DFT results

Compound  Symmetry  System  Method  Remark  Result  experiment
Pt3Mg  Pm-3m  -  AM05  -  lowest optical phonon at the zone centre (negative if imaginary) 123.5 cm⁻¹  -
PdSi2  Fm-3m  on the lattice of NiSi2  PET-OMat-S (machine-learned potential)  -  lowest optical phonon at the zone centre (negative if imaginary) 355.1 cm⁻¹  -
KCsSe  No. 166  -  rMS-RPBEl  doubtful  hole mass (harmonic mean over directions) 4.346 m_e  -
Ga₂In₂As₃P  No. 160  -  HSE06  -  volume 25.4 Å³ per atom  -
SnIn₂ZnN₄  No. 82  -  N12  -  lowest optical phonon at the zone centre (negative if imaginary) 127.9 cm⁻¹  -
Hf4RhIn  P4/mmm  -2.4% biaxial strain in the (001) plane  PBEsol  -  density of states within about 0.2 eV of the Fermi level 0.757 states/eV per atom; energy relative to the unstrained cell 8.552 meV/atom; mean in-plane stress, positive in tension -2.510 GPa  -
Ag2TiF6  P-31m  -  r2SCAN  -  formation energy -2.60 eV per atom  -
RuIrCaSi₂  No. 119  -  r2SCAN  -  density 7.710 g/cm³; mean distance to the nearest neighbour 2.538 Å; lattice constant a 4.143 Å; lattice constant c 9.777 Å; mean distance from the Si site to its 5 nearest neighbours 2.413 Å  -
VWN  No. 10  -  PBEsol+DMFT  -  largest lasting moment of a d shell in the paramagnet 0.186 μB; largest instantaneous moment of a d shell 1.768 μB; mass enhancement of the quasiparticles 1.208  -
MgPb2SnS4  C2/m  on the lattice of MgPb2SnSe4  HSE06  -  theoretical band gap 1.24 eV  -
Ag₂GeTe₂S  No. 36  -  r2SCAN  -  formation energy -0.13 eV per atom  -
rock-salt ScN  Fm-3m  -  r2SCAN  -  lattice constant a 4.498 Å; density 4.304 g/cm³; mean distance to the nearest neighbour 2.249 Å; shortest distance from Sc to its first shell of neighbours 2.249 Å; longest distance from Sc to its first shell of neighbours 2.249 Å  a = 4.5 Å (rock salt), density = 4.21 g/cm³ (cubic, theoretical density)
Pb₃STeSe  No. 12  -  PBEsol  -  volume 29.0 Å³ per atom  -
Mg4SSe2Te  P-4m2  -  PBEsol  -  formation energy -1.15 eV per atom  -
SnHf₅Se₁₂  No. 22  -  r2SCAN  -  bulk modulus 44 GPa  -
In₃Hg₆Nb₂Ta  No. 65  -  r2SCAN  doubtful: two programs disagree under PBEsol  lattice constant a 4.508 Å; lattice constant b 12.85 Å  -
thortveitite-type indium pyrosilicate  -  uniaxially strained by -1.6% along [010]  GLLB-SC  -  theoretical smallest direct gap 5.707 eV  -
AlLiCs₂Cl₆  No. 164  -  WC  -  theoretical smallest direct gap 4.711 eV  -
BaSrTlTaO6  F-43m  -  r2SCAN  -  mean electronic relative permittivity 4.649; long-wavelength refractive index (mean over directions) 2.156; birefringence (extraordinary less ordinary index) 0.000  -
ZnPtSr  No. 194  -  r2SCAN  -  volume 23.5 Å³ per atom  -
Hg2Pb2SSeTe2  Cmm2  -  sX-LDA  -  theoretical band gap 0.26 eV  -
Ca₄AsSbO  No. 107  -  PET-OMat-S+D3(BJ) (machine-learned potential)  -  shear modulus (Hill average) 38.60 GPa; Young's modulus (Hill average) 93.64 GPa; elastic constant C11 117.0 GPa; elastic constant C12 30.02 GPa; elastic constant C13 27.85 GPa; elastic constant C33 88.45 GPa  -
BiInCd₂O₆  No. 146  -  PBEsol  -  formation energy -1.17 eV per atom  -
Li₂KSbSe₃S  No. 8  -  r2SCAN  -  lowest optical phonon at the zone centre (negative if imaginary) 57.19 cm⁻¹; mean electronic relative permittivity 4.666; long-wavelength refractive index (mean over directions) 2.160  -